[DFT-PBE] GeTiN₂ (R3̄m): cell volume per atom = 11.1 Å³/atom
[MACE-MPA-0 (machine-learned potential)] jervisite (NaScSi₂O₆): cell volume per atom = 11.8 Å³/atom; vs experiment: volume = 11.38 Å³/atom (diffraction)